Calculated properties

## Ca2In2O5 (Ima2)
HSE06@PBE results
calculated energy gap: 2.24 eV

## ZrTi7N4 (Amm2)
PET-MAD-S 1.6 (machine-learned potential) results
V/N: 12.8 Å³ per atom

## CdI2-type cobaltous bromide
r2SCAN+rVV10 results
remark: doubtful
average electron effective mass: 5.45 mₑ

## Ag9NiSn3 (P31m)
DFT-PBE results
largest on-site spin moment: 0.000 μB

## Cd6B2C3O3 (Pmm2)
MACE-MPA-0 (machine-learned potential) results
remark: without LO-TO splitting
highest-frequency Γ mode without LO–TO splitting: 1469 cm-1

## ordered Zr0.5Ti0.5O2 (Cmmm), applied [100]–[010] shear of +4.5%
B3LYP results
calculated min. direct gap: 4.114 eV
lab value: unstrained Zr0.5Ti0.5O2 (alloy, Pbcn): band gap = 3.65 eV (diffuse reflectance at room temperature)

## Co2Fe3Ni (P4/mmm)
PET-OMat-S (machine-learned potential) results
bulk modulus: 166 GPa

## cubic tungstia, uniaxial [111] strain of -1.5%
PBE0@PBE results
calculated energy gap: 2.77 eV
lab value: unstrained WO3 (phase not stated): band gap = 2.8 eV (indirect, approximate)

## NSiTaW (Pmm2)
DFT-PBE results
electronic density of states near the Fermi level (within about 0.2 eV): 0.380 states/eV per atom
average electron speed at the Fermi level: 4.527 10⁵ m/s

## Ba2LaO6Ta (R-3)
DFT-PBE results
remark: doubtful: the cell is unstable against strain in DFT
elastic constant C11: 163.5 GPa
elastic constant C12: 129.3 GPa
elastic constant C13: 85.07 GPa
elastic constant C33: 166.9 GPa
elastic constant C44: 4.09 GPa

## CuNiGaF6 (P321)
PBE+U results
enthalpy of formation: -2.29 eV atom⁻¹

## Bi2CrKO7 (C2)
DFT-PBEsol results
density: 5.348 g/cm3
mean distance to the closest neighbouring atom: 1.987 Å
cell length a: 9.087 Å
b: 7.638 Å
c-axis length: 6.111 Å
conventional unit cell angle β: 114.6 °

## Co2GeSi (P4/mmm)
DFT-PBE results
density: 7.715 g/cm3
mean distance to the closest neighbouring atom: 2.440 Å
cell length a: 2.774 Å
c-axis length: 6.114 Å
mean bond length between the Co site and its 13 nearest neighbours: 2.596 Å

## In4PSb3 (Cm), +2.4% biaxial strain in the (010) plane
PET-OMAD-S+D3(BJ) (machine-learned potential) results
E_strain: 9.608 meV atom⁻¹
average in-plane stress (tensile positive): 2.052 GPa

## B2 MnPd (Pm-3m), +1% uniaxial strain along [001]
DFT-PBEsol results
remark: doubtful
electronic density of states near the Fermi level (within about 0.4 eV): 0.586 states/eV per atom

## MoN2Nb (P-6m2)
DFT-PBE results
V/N: 10.4 Å³ per atom

## As2BaRu2 (I4/mmm), 20 GPa
TPSS results
V/N: 17.7 Å³ per atom

## wurtzite GaN (P63mc)
DFT (r2SCAN) results
V/N: 11.4 Å³ per atom
lab value: volume = 11.52 Å³/atom (diffraction)

## diindium trioxide (In2O3) (P-3m1)
DFT-PBE results
remark: doubtful
hole effective mass mh* harmonically averaged over directions: 1.395 mₑ

## Bi2FeO6Sc (R3), (0001) biaxial strain, ε = +3%
SevenNet-l3i5 (machine-learned potential) results
V/N: 14.0 Å³ per atom

## CoNa2O4Ru (C2/m), (100) biaxial strain, ε = +2.4%
DFT (r2SCAN) results
calculated energy gap: 0.28 eV

## YSc2InN4 (Pmm2), +0.8% biaxial strain in the (001) plane
DFT-PBEsol results
calculated min. direct gap: 0.695 eV

## ordered In0.75Ga0.25N (Pm), (010) biaxial strain, ε = +1%
DFT-PBEsol results
V/N: 14.5 Å³ per atom

## pyrite-type ruthenium(IV) sulfide
GW (G0W0@PBE) results
calculated min. direct gap: 0.784 eV
lab value: smallest direct gap = 1.85 eV